Within PBEsol, Ni2 Pu1 Si2 [I4/mmm] is found to have a length of lattice vector a of 3.873 angstrom, a lattice parameter c of 9.690 angstrom, a density of 9.540 g/cc and an avg. NN distance r_NN of 2.427 angstrom.
Measurements on P1 Se1 U1 (P4/nmm) find a = 3.951, c = 8.185 Å (X-ray powder diffraction). Within PBEsol, P1 Se1 U1 [P4/nmm] is found to have a length of lattice vector a of 3.824 angstrom, a lattice parameter c of 8.069 angstrom, a density of 9.794 g/cc and an avg. NN distance r_NN of 2.790 angstrom.
Bi2 O9 Si3 [P63/m] (at 8 GPa) was studied in r²SCAN, where its length of lattice vector a equals 6.664 angstrom, its lattice parameter c equals 9.119 angstrom, its density equals 6.120 g/cc, its avg. NN distance r_NN equals 1.680 angstrom, its shortest O nearest-neighbour distance equals 1.596 angstrom and its longest O–neighbour distance in the first coordination sphere equals 1.645 angstrom.
Within r²SCAN, V4TiC5 [R-3m] is found to have a length of lattice vector a of 2.955 angstrom, a lattice parameter c of 36.19 angstrom, a density of 5.673 g/cc, an avg. NN distance r_NN of 2.079 angstrom, a shortest C nearest-neighbour distance of 2.058 angstrom and a longest C–neighbour distance in the first coordination sphere of 2.130 angstrom.
Experimentally, Rb1 Te1 (Pbam) has a = 11.151, b = 5.854, c = 4.821 Å (Rietveld refinement of powder diffraction data, on the paper's own axes). Within PBEsol, Rb1 Te1 [Pbam] (+2.4% uniaxial strain along [100]) is found to have a length of lattice vector a of 5.865 angstrom, a lattice parameter b of 10.87 angstrom, a lattice parameter c of 4.833 angstrom, a density of 4.595 g/cc, an avg. NN distance r_NN of 3.201 angstrom and a shortest Rb nearest-neighbour distance of 3.564 angstrom.
Within r2SCAN+rVV10, Hf3 Mo2 Se9 Te1 [P3m1] is found to have a length of lattice vector a of 3.627 angstrom, a lattice parameter c of 31.20 angstrom, a density of 7.314 g/cc, an avg. NN distance r_NN of 2.630 angstrom, a shortest Te nearest-neighbour distance of 2.769 angstrom and a longest Te–neighbour distance in the first coordination sphere of 2.769 angstrom.
Within r²SCAN, K3 Ni1 O2 [P42/mnm] is found to have a length of lattice vector a of 6.061 angstrom, a lattice parameter c of 6.887 angstrom, a density of 2.730 g/cc and an avg. NN distance r_NN of 2.225 angstrom.
Ge1 S6 Sn2 [R-3] (at 2 GPa) was studied in r2SCAN+rVV10, where its length of lattice vector a equals 6.162 angstrom, its lattice parameter c equals 17.02 angstrom, its density equals 4.473 g/cc, its avg. NN distance r_NN equals 2.447 angstrom, its shortest Ge nearest-neighbour distance equals 2.418 angstrom and its longest Ge–neighbour distance in the first coordination sphere equals 2.418 angstrom.
Within r2SCAN+D3(BJ), Nb2 Pt1 S10 Sn2 [P-3m1] is found to have a length of lattice vector a of 3.525 angstrom, a lattice parameter c of 28.91 angstrom, a density of 5.012 g/cc, an avg. NN distance r_NN of 2.491 angstrom, a shortest Sn nearest-neighbour distance of 2.533 angstrom and a longest Sn–neighbour distance in the first coordination sphere of 2.533 angstrom.
ordered ZnS0.5Se0.5 [Cm] was studied in r²SCAN, where its length of lattice vector a equals 20.31 angstrom, its lattice parameter b equals 3.908 angstrom, its lattice parameter c equals 6.771 angstrom, its density equals 4.757 g/cc and its avg. NN distance r_NN equals 2.362 angstrom.
Mg2NiCu3 [R-3m] was studied in r²SCAN, where its length of lattice vector a equals 4.853 angstrom, its lattice parameter c equals 12.09 angstrom, its density equals 6.016 g/cc and its avg. NN distance r_NN equals 2.570 angstrom.
As measured, C10H6O6 (C2/c) has a = 13.226, b = 6.747, c = 10.358 Å (296 K, X-ray diffraction, on the paper's own axes). Within HSE06+D3, C10H6O6 [C2/c] is found to have a length of lattice vector a of 13.10 angstrom, a lattice parameter b of 6.612 angstrom, a lattice parameter c of 10.33 angstrom, a density of 1.655 g/cc, an avg. NN distance r_NN of 1.170 angstrom and a conventional unit-cell parameter β of 94.72 degrees.
In experiments on Pd3Bi2Se2 (C2/m), a = 11.748, b = 8.433, c = 8.422 Å (293 K, X-ray powder diffraction, on the paper's own axes). Within r²SCAN, parkerite-type Pd3Bi2Se2 (-1.5% uniaxial strain along [001]) is found to have a length of lattice vector a of 11.87 angstrom, a lattice parameter b of 8.565 angstrom, a lattice parameter c of 8.357 angstrom, a density of 9.539 g/cc, an avg. NN distance r_NN of 2.568 angstrom and a shortest Bi nearest-neighbour distance of 2.777 angstrom.
Experimentally, ZnSe (F-43m) at ambient pressure has a density of 5.27 g/cm³ (300 K). Within r²SCAN, B1 ZnSe (at 8 GPa) is found to have a length of lattice vector a of 5.173 angstrom, a density of 6.927 g/cc, an avg. NN distance r_NN of 2.586 angstrom, a shortest Zn nearest-neighbour distance of 2.586 angstrom, a longest Zn–neighbour distance in the first coordination sphere of 2.586 angstrom and a relative volume change of -7.887 %.
Within PBEsol, Co1 Ge2 Ni3 [P3m1] is found to have a length of lattice vector a of 3.963 angstrom, a lattice parameter c of 10.01 angstrom, a density of 9.277 g/cc and an avg. NN distance r_NN of 2.360 angstrom.
Au7 Ni2 [P-31m] (-1.5% uniaxial strain along [1-100]) was studied in r²SCAN, where its length of lattice vector a equals 4.915 angstrom, its lattice parameter c equals 6.823 angstrom, its density equals 17.20 g/cc, its avg. NN distance r_NN equals 2.724 angstrom, its shortest Ni nearest-neighbour distance equals 2.717 angstrom and its longest Ni–neighbour distance in the first coordination sphere equals 2.882 angstrom.
Within r²SCAN, Zr4HfAlN6 [C2/m] (-0.5% biaxial strain in the (001) plane) is found to have a length of lattice vector a of 12.31 angstrom, a lattice parameter b of 3.244 angstrom, a lattice parameter c of 8.067 angstrom, a density of 7.093 g/cc, an avg. NN distance r_NN of 2.044 angstrom and a shortest Zr nearest-neighbour distance of 2.038 angstrom.
Pb5S2SeTe2 [I4mm] (at 1.5 GPa) was studied in r²SCAN, where its length of lattice vector a equals 4.382 angstrom, its lattice parameter c equals 31.33 angstrom, its density equals 7.919 g/cc, its avg. NN distance r_NN equals 2.937 angstrom, its shortest Se nearest-neighbour distance equals 2.888 angstrom and its longest Se–neighbour distance in the first coordination sphere equals 3.099 angstrom.
Within PBEsol, Cu2 O3 Sr1 [Pmmn] (-0.8% biaxial strain in the (010) plane) is found to have a length of lattice vector a of 3.891 angstrom, a lattice parameter b of 11.49 angstrom, a lattice parameter c of 3.471 angstrom, a density of 5.621 g/cc, an avg. NN distance r_NN of 2.011 angstrom and a shortest O nearest-neighbour distance of 1.891 angstrom.
Within HSE06+D3, S5 Te1 Ti1 W2 [Cm] (+1% biaxial strain in the (001) plane) is found to have a length of lattice vector a of 16.22 angstrom, a lattice parameter b of 3.279 angstrom, a lattice parameter c of 7.430 angstrom, a density of 6.472 g/cc, an avg. NN distance r_NN of 2.418 angstrom and a shortest Te nearest-neighbour distance of 2.718 angstrom.
Pb4STe3 [R-3m] was studied in r²SCAN, where its length of lattice vector a equals 4.521 angstrom, its lattice parameter c equals 44.24 angstrom, its density equals 7.910 g/cc and its avg. NN distance r_NN equals 3.172 angstrom.
In experiments on C14H4F6N4 (P-1), a = 4.693, b = 8.435, c = 8.485 Å (single crystal, 100 K, single-crystal X-ray diffraction, on the paper's own axes). Within r2SCAN+D3(BJ), C14H4F6N4 [P-1] (remark: doubtful: two programs disagree under rVV10) is found to have a length of lattice vector a of 4.618 angstrom.
Within PBEsol, Au1 Bi1 Pb1 Se3 [P21/m] (remark: doubtful) is found to have a length of lattice vector a of 8.360 angstrom, a lattice parameter b of 4.221 angstrom and a lattice parameter c of 9.301 angstrom.
Co2 Ni4 Pd1 Pt1 [Pmmm] (+1% uniaxial strain along [100]) was studied in PBEsol, where its length of lattice vector a equals 3.623 angstrom, its lattice parameter b equals 3.592 angstrom, its lattice parameter c equals 7.157 angstrom, its density equals 11.66 g/cc, its avg. NN distance r_NN equals 2.534 angstrom and its shortest Ni nearest-neighbour distance equals 2.531 angstrom.
WMo2S2Te4 [P3m1] (+2% uniaxial strain along [11-20]) was studied in r2SCAN+D3(BJ), where its length of lattice vector a equals 3.398 angstrom, its lattice parameter c equals 20.97 angstrom, its density equals 7.435 g/cc, its avg. NN distance r_NN equals 2.612 angstrom, its shortest W nearest-neighbour distance equals 2.455 angstrom and its longest W–neighbour distance in the first coordination sphere equals 2.479 angstrom.
In the lab, Cu2SnTe3 (Imm2) shows a = 4.274, b = 12.833 Å (powder XRD, on the paper's own axes). In the lab, Cu2SnTe3 (cubic, F-43m) at ambient pressure shows a density of 6.28 g/cm³ (calculated from X-ray cell). Within r²SCAN, Cu2SnTe3 [Imm2] (at 2 GPa) is found to have a length of lattice vector a of 4.310 angstrom, a lattice parameter b of 12.84 angstrom, a lattice parameter c of 6.007 angstrom, a density of 6.282 g/cc and an avg. NN distance r_NN of 2.578 angstrom.
Pd1 Si4 Ti2 Zr1 [Pm] was studied in r²SCAN, where its length of lattice vector a equals 5.173 angstrom, its lattice parameter b equals 3.699 angstrom, its lattice parameter c equals 6.533 angstrom, its density equals 5.409 g/cc, its avg. NN distance r_NN equals 2.531 angstrom and its conventional unit-cell parameter β equals 94.84 degrees.
Experimentally, C6H9BrN2S2 (C2/c) has a = 21.244, b = 7.807, c = 11.406 Å (single crystal, 291 K, single-crystal X-ray diffraction, on the paper's own axes). C6H9BrN2S2 [C2/c] was studied in HSE06+D3, where its length of lattice vector a equals 21.11 angstrom, its lattice parameter b equals 7.759 angstrom, its lattice parameter c equals 11.35 angstrom, its density equals 1.812 g/cc, its avg. NN distance r_NN equals 1.265 angstrom and its conventional unit-cell parameter β equals 93.25 degrees.
Experiment gives Ag3 As2 K3 (R-3m) a = 5.99, c = 21.35 Å (diffraction). Within r²SCAN, Ag3 As2 K3 [R-3m] is found to have a length of lattice vector a of 5.977 angstrom, a lattice parameter c of 21.44 angstrom, a density of 4.435 g/cc and an avg. NN distance r_NN of 2.899 angstrom.
Within r2SCAN+D3(BJ), ordered Sb2Se1.25S0.25Te1.5 [Cm] is found to have a length of lattice vector a of 39.81 angstrom, a lattice parameter b of 4.139 angstrom, a lattice parameter c of 7.176 angstrom, a density of 6.096 g/cc, an avg. NN distance r_NN of 2.869 angstrom and a conventional unit-cell parameter β of 93.38 degrees.
Within r2SCAN+D3(BJ), C10Br22 [P-1] (-1.6% biaxial strain in the (100) plane) is found to have a length of lattice vector a of 6.594 angstrom, a lattice parameter b of 6.564 angstrom, a lattice parameter c of 19.56 angstrom, a density of 3.967 g/cc, an avg. NN distance r_NN of 1.798 angstrom and a shortest C nearest-neighbour distance of 1.339 angstrom.
Ru3 Ta8 Zn1 [P4/mmm] (at 4 GPa) was studied in r²SCAN, where its length of lattice vector a equals 3.195 angstrom, its lattice parameter c equals 19.07 angstrom, its density equals 15.50 g/cc, its avg. NN distance r_NN equals 2.738 angstrom, its shortest Ta nearest-neighbour distance equals 2.707 angstrom and its longest Ta–neighbour distance in the first coordination sphere equals 3.249 angstrom.